{"compound": "CsCl-type PdIn", "method": "MS2", "V/N [Å^3/atom]": 17.1}
{"compound": "cubic perovskite lanthanum ferrite", "system": "7.5 GPa", "method": "MACE-MPA-0 (machine-learned potential)", "V/N [Å^3/atom]": 11.9, "measured": "LaFeO3 (Pnma) at ambient pressure: volume = 12.14 Å³/atom (275 K, diffraction)"}